MgZr [No. 194]
functional: r²SCAN+rVV10
E_form: 0.1 eV/atom

RbFeO2 [No. 92]
functional: r²SCAN+U
computed direct gap E_g^dir: 3.65 eV

Sb2Te2Se [No. 160], temperature: 300, doping: 20
functional: a constant relaxation time in r²SCAN with spin-orbit coupling
n-type Seebeck coefficient S (CRTA, n = 10²⁰ cm⁻³, T = 300 K): -38 uV/K
constant-relaxation-time thermoelectric power for 10²⁰ holes/cm³ at room temperature: 115 uV/K

LiVO3 [C2/c]
functional: r2SCAN meta-GGA
E_form: -2.5 eV/atom

Gd5Pt2In4 [Pbam]
functional: r2SCAN meta-GGA
E_form: -0.9 eV/atom

MnN2 [No. 21]
functional: r2SCAN meta-GGA
E_form: 0.0 eV/atom

AgAl2Cl7 [C2]
functional: r²SCAN+rVV10
atomic volume: 28 Å3/atom

LiMgN [No. 82]
functional: HSE06 hybrid DFT
computed direct gap E_g^dir: 3.56 eV
expt.: LiMgN (alloy, Fm-3m): band gap = 3.3 eV

Mg2Pd3PtCu2 [I-4m2]
functional: r2SCAN meta-GGA
atomic volume: 14 Å3/atom

CuFeO(AsO4) [C2/c]
functional: r²SCAN+rVV10
max. atomic moment: 3.89 μB
net magnetization: 0.00 T
energetic preference for ferromagnetism over the lowest-lying alternative ordering: -76 meV per magnetic atom

PrMg3Te4 [No. 156]
functional: r2SCAN meta-GGA
theoretical density: 4.47 g cm⁻³
DOS(E_F): 0.147 per eV per atom

B2 CsBr
functional: r²SCAN+rVV10
magnetization M: 0.0 μB/atom